We ran r²SCAN on FeRh₃Al₂ in P4/mmm (ε_[100] = -3%, uniaxial) and found that its lowest zone-center optical phonon frequency (negative if imaginary) is 118.7 1/cm.
When BiGaO2S in P4mm is calculated with PBEsol (remark: without LO-TO splitting), the highest optical phonon frequency at Γ is 509 1/cm.
When InAl₃P₂Sb₂ in Cm is calculated with HSE06, the calculated direct gap Eg,dir is 1.728 eV and the harmonic mean of the directional hole effective masses is 0.226 m_0.
When Cd₅SSe₃Te in Imm2 is calculated with PET-OMat-S (machine-learned potential), the enthalpy of formation is -0.58 eV per atom.
Experimentally, AlN (P63mc) has a volume of 10.43 Å³/atom (diffraction). We ran PBEsol on AlN in P4₂/mnm and found that its cell volume per atom is 10.9 Å^3/atom.
We ran LDA on BaAg₂Ge₃ in P6/mmm and found that its calculated bandgap is 0.00 eV.
We ran HSE06 on BaAuMg₂Si in I4mm (keeping the BaAuIn₂Si lattice) and found that its calculated bandgap is 0.00 eV.
We ran DD-RSH-CAM on Zn₆S₂TeSe₃ in P1 (ε_[001] = -0.75%, uniaxial) and found that its calculated bandgap is 2.97 eV.